PBEsol+SOC predicts that Ir2NiAu2 (R-3m) has a net magnetic moment μ of 0.0 μB per atom. optB88-vdW+U predicts that CaFeO2 (P4/mmm) (on the lattice of CaCuO2) has a net magnetic moment μ of 1.0 μB per atom. PBEsol+SOC gives BeHgMnTe3 (Imm2) (remark: not the ground state) a net magnetic moment μ of 0.8 μB per atom. rVV10 predicts that Mg2V2I3Br5 (Cm) (remark: not the ground state) has a net magnetic moment μ of 0.5 μB per atom. DFT (PBEsol) predicts that CaPtMnSi2 (I-4m2) has a net magnetic moment μ of 0.3 μB per atom. In the lab, unstrained BaFeO3 (cubic perovskite, Pm-3m) shows a saturation moment per atom of 0.7 μB (powder, in a saturating field, magnetisation). PBEsol+SOC gives BaFeO3 (Pm-3m) (-2.25% biaxial strain in the (001) plane, other dimensions held) a net magnetic moment μ of 0.7 μB per atom. v2-sregTM predicts that Mn2FeAl3 (P4/mmm) has a net magnetic moment μ of 0.7 μB per atom. HLE17 predicts that FeGeO3 (Pmma) has a net magnetic moment μ of 0.8 μB per atom. In experiments on Fe2B (I4/mcm) at ambient pressure, the saturation moment per atom is 1.27 μB (extrapolated to 0 K). DFT (LDA) predicts that tetragonal Fe2B (I4/mcm) (at 16 GPa) has a net magnetic moment μ of 1.2 μB per atom. MN15-L predicts that TiVS3Se (Cm) has a net magnetic moment μ of 0.2 μB per atom. PBEsol+SOC gives RbCeS2 (R-3m) (+1.2% uniaxial strain along [1-100]) a net magnetic moment μ of 0.2 μB per atom. DFT (r2SCAN) gives Mn2FeNi9 (P-3m1) a net magnetic moment μ of 1.4 μB per atom. DFT (r2SCAN) gives CrIr3 (Pm-3m) (+1.5% biaxial strain in the (110) plane) a net magnetic moment μ of 0.3 μB per atom. DFT (r2SCAN) predicts that CsNaMoCl6 (P312) (+1.2% biaxial strain in the (0001) plane) has a net magnetic moment μ of 0.2 μB per atom. WC predicts that Hf2IrCo3 (R-3m) has a net magnetic moment μ of 0.5 μB per atom. hybrid DFT (HSE06) gives Cs3CuF6 (P-1) (at 4 GPa) a net magnetic moment μ of 0.2 μB per atom.